PBEsol+DMFT gives rhombohedral W7Rh6 (space group R-3m) (in the Hf7Rh6 lattice) a largest lasting magnetic moment of any d shell in the paramagnetic regime of 0.069 μB, a largest instantaneous d-shell magnetic moment of 1.303 μB and a m*/m_band of 1.058. r2SCAN predicts that tetragonal Hg2SiS4 (space group I-42m) has an E_f of -0.45 eV per atom. SevenNet-0 (machine-learned potential) predicts that Sc2NiAg (space group P4/mmm) has a bulk modulus K of 84 GPa. PBEsol+SOC gives tetragonal AgCu2SbTe4 (space group I-42m) an average DOS within approximately ±0.2 eV of the Fermi level of 0.219 states/eV per atom. r2SCAN predicts that cubic ordered HgS0.25Te0.75 (space group P-43m) ((001)-plane biaxial strain: +1.5%) has an elastic strain energy of 1.451 meV/atom and a mean in-plane normal stress in the tension-positive convention of 0.509 GPa. MEAM (force field) gives rhombohedral Mn5CoNi (space group R3m) a bulk modulus K of 152 GPa. SCAN+rVV10 predicts that tetragonal WFe2Ni5 (space group I4/mmm) has a net magnetic moment μ of 0.72 μB/atom. HSE06+BSE predicts that MgTa2O6 (space group P42/mnm) has an electron–hole binding energy of the lowest direct excitonic state of 0.448 eV and an index of refraction at 589 nm (excitons included) of 2.320. As measured, MgTa2O6 (P42/mnm) has a refractive index of 2.18 (along c, direct focusing in a polarizing microscope). r2SCAN gives rhombohedral Ta5Mo2 (space group R-3m) an average DOS within approximately ±0.2 eV of the Fermi level of 0.936 states/eV per atom. r2SCAN+rVV10 gives monoclinic HfWSe4 (space group P2/m) an E_f of -0.86 eV per atom. HSE06 predicts that monoclinic Bi4Se3 (space group C2/m) has an E_f of -0.26 eV per atom. HSE06+D3(BJ) gives triclinic C10H8Br2Cl2As2Pt (space group P-1) an E_f of 0.00 eV per atom. PBEsol predicts that orthorhombic Ni6AgAl2 (space group Fmmm) (in the Pd6AgAl2 lattice) has a ⟨dNN⟩ of 2.557 Å and an average Ni-site bond length (first coordination sphere) of 2.781 Å. PBEsol predicts that tetragonal YGe3 (space group I4/mmm) has a bulk modulus K of 76 GPa. mTASK predicts that C32H34N2O2S2 (space group P-1) (at 4.5 GPa) has a calculated band gap Eg of 1.11 eV. PBEsol predicts that Ba2In2O5 (space group Ima2) (+1% biaxial strain in the (001) plane) has an electron effective mass of 0.24 m_0. r2SCAN predicts that hexagonal TiZnCu (space group P6/mmm) has a calculated band gap Eg of 0.00 eV. r2SCAN gives rhombohedral Ba3Cr2O8 (space group R-3m) ((10-10)-plane biaxial strain: +0.75%) a mean in-plane normal stress in the tension-positive convention of 1.005 GPa. optPBE-vdW predicts that monoclinic GeO2 (space group C2/m) has a mean atomic volume of 21.5 Å3/atom. In the lab, GeO2 (P42/mnm) shows a volume of 9.20 Å³/atom (diffraction). optPBE-vdW gives hexagonal CHI3 (space group P63) (under 3 GPa) a calculated smallest direct gap of 1.853 eV. PBEsol predicts that cubic TaGe (space group F-43m) has a mean atomic volume of 24.2 Å3/atom. PET-MAD-S 1.6 (machine-learned potential) predicts that Y4BiTe3 (space group Cmmm) has a mean atomic volume of 29.8 Å3/atom. MACE-MPA-0 (machine-learned potential) predicts that trigonal Li9Mg2ZnO3 (space group P-3m1) has an isotropic shear modulus μ (Hill approximation) of 26.40 GPa, a Young's modulus E in the Hill approximation of 65.83 GPa, a c11 of 83.50 GPa, a c12 of 24.80 GPa, a c13 of 21.59 GPa and a c33 of 87.26 GPa. HSE06+D3(BJ) predicts that triclinic C9H9ClN2O2 (space group P-1) (remark: doubtful) has an electron effective mass of 2.98 m_0.